Simulation summary

tetragonal I₆K₂PbSn (P4/mmm) / PET-MAD-S 1.6 (machine-learned potential) (remark: without LO-TO splitting) / highest-frequency Γ mode without LO–TO splitting: 127 cm⁻¹
FeCdSb2S2 (Pm) / SevenNet-l3i5 (machine-learned potential) (remark: without LO-TO splitting) / highest-frequency Γ mode without LO–TO splitting: 289 cm⁻¹
WC-type niobium mononitride (P6̄m2), biaxial ε∥ = -2.4%, (101̄0) plane / r2SCAN / softest optical mode frequency at q = 0 (negative if unstable): 550.6 cm⁻¹
monoclinic ordered Ge₀.₅Si₂.₅N₄ (Pm) / PBEsol / static relative permittivity: 8.5
monoclinic AsCuNiO₄ (P2₁/c) / PBE+U / V/N: 13.6 A^3/atom
rhombohedral ordered Sn₀.₁₂₅Ge₀.₁₂₅Si₀.₇₅ (R3m) / PBE / c33: 156.3 GPa / c44: 47.21 GPa / Poisson's ratio (Hill): 0.222 / empirically estimated Vickers hardness: 7.792 GPa / longitudinal sound velocity vl (polycrystalline): 6.597 km s⁻¹ / S-wave velocity of the polycrystalline material: 3.946 km s⁻¹
trigonal C₃N₃Nb₂Zr₄ (P3̄m1), uniaxial strain ε = +2.4% along [112̄0] / PBEsol / N(E) within ~0.4 eV of EF: 0.300 states/eV per atom / strain energy Es: 8.565 meV atom⁻¹ / uniaxial tensile stress (negative in compression): 9.485 GPa
monoclinic ordered Si₀.₇₅Ge₀.₂₅O₂ (C2) / rigid-ion Morse (force field) / V/N: 14.5 A^3/atom
cubic GeO₃Ti / LAK (remark: doubtful) / hole effective mass (harmonic mean over directions): 1.520 m0
orthorhombic ordered Mg₀.₂₅Zn₀.₇₅O (Pmm2), (001) in-plane biaxial strain of -3%, no out-of-plane cell relaxation / HSE06@PBE / computed Eg (direct): 3.172 eV; vs expt.: Mg0.25Zn0.75O (alloy, wurtzite, P63mc): band gap 3.8 eV (film, 300 K, optical absorption)
monoclinic S₈Sn₇Zn (Cm) / rev-vdW-DF2 / V/N: 24.3 A^3/atom
Be3GaPBi2 (P-6m2) / PBE / crystal density: 6.330 g/cc / average nearest-neighbor distance: 2.399 Å / lattice constant a: 3.819 Å / unit cell dimension c: 11.34 Å / mean distance between the gallium site and the 12 closest atoms: 3.478 Å
tetragonal cadmium indium selenide (P4̄2m) / HSE06@PBE / computed band-gap energy: 1.68 eV; vs expt.: band gap 1.55 eV (α, indirect, photoconductivity)
orthorhombic MoS₉W₂ (Cmmm) / PBE / ΔHf: -0.06 eV per atom
cubic silicon nitride, external pressure of 16 GPa / PBE+D4 / computed Eg (direct): 3.621 eV; vs expt.: Si3N4 (cubic spinel, Fd-3m) at ambient pressure: band gap 4.8 eV (powder, soft X-ray absorption and emission spectroscopy)
tetragonal C₂Co₆GeZn (P4/mmm), biaxial ε∥ = +0.8%, (001) plane / LDA / lattice constant a: 3.678 Å / unit cell dimension c: 7.283 Å / crystal density: 8.692 g/cc / average nearest-neighbor distance: 1.972 Å / shortest C–neighbor distance in the first coordination shell: 1.792 Å / first-shell C bond distance (max.): 1.850 Å
hexagonal AsCrNi (P6̄2m) / revPBE / magnetization M: 1.05 μ_B/atom; vs expt.: saturation moment per atom 0.3713 μB (powder, 4.2 K, SQUID magnetometry)
rock-salt tin monotelluride, (0001) in-plane biaxial strain of +2.25%, no out-of-plane cell relaxation / PBE / computed band-gap energy: 0.33 eV; vs expt.: unstrained SnTe (rock salt, Fm-3m): band gap 0.18 eV
tetragonal Fe₃Mn₂Ni₄Pd (P4mm) / LDA (remark: doubtful: it includes the strain energy of another functional's geometry) / ΔHf: 0.14 eV per atom
β-gallium(II) sulfide (P6₃/mmc), at the lattice parameters of GaSe / PBE+D3(BJ) / c33: 7.17 GPa / c44: 5.71 GPa / Poisson's ratio (Hill): 0.120; vs expt.: unstrained GaS (P63/mmc): C33 36 GPa (295 K, ultrasound), C44 8 GPa
tetragonal CaO₆PbRu₂ (I4̄2m) / PBE / magnetization M: 0.34 μ_B/atom
LaYSc2O6 (Cm), +1.5% uniaxial strain along [100] / PBEsol (remark: doubtful) / hole effective mass (harmonic mean over directions): 1.705 m0
monoclinic Fe₅Ni₄Pt₃ (Pm) / MACE-MPA-0 (machine-learned potential) / Hill shear modulus: 80.40 GPa / Young's modulus E in the Hill approximation: 211.4 GPa / Poisson's ratio (Hill): 0.315 / longitudinal sound velocity vl (polycrystalline): 5.000 km s⁻¹ / S-wave velocity of the polycrystalline material: 2.599 km s⁻¹ / Debye characteristic temperature from elastic data: 370.4 K
LiNbS3 (R3c), -1.5% biaxial strain in the (0001) plane / PBE / computed Eg (direct): 0.964 eV